crystal; symmetry; system; method; volume [Å³/atom]; experimental value
orthorhombic tridymite (silicon dioxide); C2221; -3% [001] uniaxial strain; DFT-r2SCAN; 14; unstrained SiO2 (C2221): volume = 15.08 Å³/atom (diffraction)
tetragonal Ta3Nb2Zn; P4/mmm; -; DFT-r2SCAN; 17; -
LiAg2SbS4; I-4; -; DFT-HSE06; 24; -
FrPtH; Cmcm; -; BEEF-vdW; 29; -
cubic Na2PdH6; Fm-3m; +3% [001] uniaxial strain; MS0; 11; -
Zr3Ti3Mn2CoPd3; Cmm2; -; DFT-HSE06; 16; -
cubic mercury peroxide; Pa-3; under 5 GPa; DFT-r2SCAN; 13; HgO2 (Pbca) at ambient pressure: volume = 14.62 Å³/atom (diffraction)
tetragonal Ta5Fe; P4/mmm; -; DFT-r2SCAN; 17; -
tetragonal MgLi2SiTe4; I-42m; -; MACE-MPA-0 (machine-learned potential); 31; -
Fr2PI4Br; I4mm; -; PET-MAD-S 1.6 (machine-learned potential); 47; -
tetragonal Cu3ZnGa2; P4/mmm; -; DFT-r2SCAN; 13; -
tetragonal lutetium nickel borocarbide; I4/mmm; -; AM05; 10; -